First-principles data

When ZnNbF6 (#149) (external pressure of 5 GPa) is calculated with DFT (PBEsol), the mean atomic volume is 11.8 Å³ per atom. When InS (#160) is calculated with r2SCAN+D3(BJ) (remark: without LO-TO splitting), the highest-frequency Γ mode without LO–TO splitting is 296 cm-1. When InS (Pnnm) is measured, the highest zone-centre phonon is 317.6 cm⁻¹ (single crystal, 300 K, Raman scattering). When TiTe2 (#186) (+1.5% (0001) biaxial strain) is calculated with DFT (r2SCAN), the near-Fermi-level density of states (DOS, window half-width ≈ 0.2 eV) is 0.443 states/eV per atom. We ran HISS on fluorite-type LaH2 (+3% (110) biaxial strain) and found that its near-Fermi-level density of states (DOS, window half-width ≈ 0.2 eV) is 0.250 states/eV per atom, its ⟨vF⟩ is 6.521 10⁵ m/s, its energy difference ΔE with respect to the unstrained lattice is 12.11 meV per atom and its average in-plane normal stress (+ tensile, − compressive) is 4.150 GPa. We ran hybrid DFT (HSE06) on Ag2ZnTiS4 (#82) and found that its calculated lowest direct band-gap energy E_dir is 2.577 eV and its mh* (harmonic average over directions) is 1.047 m_e. We ran DFT (PBEsol) on Au2Cd3 (P-3m1) and found that its mean atomic volume is 20.6 Å³ per atom. When FeS (#194) is calculated with PET-OMat-S (machine-learned potential), the softest optical mode frequency at q = 0 (negative if unstable) is -30.72 cm-1. We ran hybrid DFT (HSE06) on Ni2Ga2Al (#164) (remark: without LO-TO splitting) and found that its highest-frequency Γ mode without LO–TO splitting is 352 cm-1.